{"formula": "ordered In0.5Ga0.5N", "sg": "Pmn2_1", "observed": "In0.5Ga0.5N (alloy, wurtzite, P63mc): band gap 1.75 eV (film, 295 K, optical absorption)", "xc": "PBE", "calculated widest band gap in the vicinity of the Fermi level [eV]": 0.311, "calculated electronic gap between occupied and empty levels [eV]": 0.311}
{"formula": "Br4Cl2CsRbSn", "sg": "I-4m2", "xc": "LDA", "volume [Å³ per atom]": 30}
{"formula": "Pb2SSe", "sg": "R-3m", "case": "(11-20) surface, 4.3 Å film", "observed": "bulk PbS0.5Se0.5 (alloy, Fm-3m): band gap 0.33 eV (300 K)", "xc": "rev-vdW-DF2", "calculated E_g [eV]": 1.5}
{"formula": "AgCs2F6Ga", "sg": "Fm-3m", "case": "(1 1 0) surface, thickness t = 12.7 Å", "xc": "PBE", "EA [eV]": 3.7}
{"formula": "wurtzite copper monoiodide", "sg": "P6_3mc", "case": "Cd_Cu center, substituted fraction x = 1/18", "xc": "LAK", "remark": "doubtful", "total spin moment m_s of the cell [μ_B]": 1}
{"formula": "CaIn", "sg": "I4/mmm", "case": "neutral In_Ca center (12-fold site), in the indium-rich limit, using a cell of 32 atoms", "xc": "PBEsol", "E_form [eV]": 0.1}
{"formula": "AgLiCl2", "sg": "R-3m", "case": "(10-10) surface, 6.5 Å film", "xc": "PBE", "EA [eV]": 4.5}
{"formula": "antifluorite dimagnesium germanide", "observed": "band gap 0.74 eV (extrapolated to 0 K)", "xc": "AM05", "calculated widest band gap in the vicinity of the Fermi level [eV]": 0.244, "calculated electronic gap between occupied and empty levels [eV]": 0.244}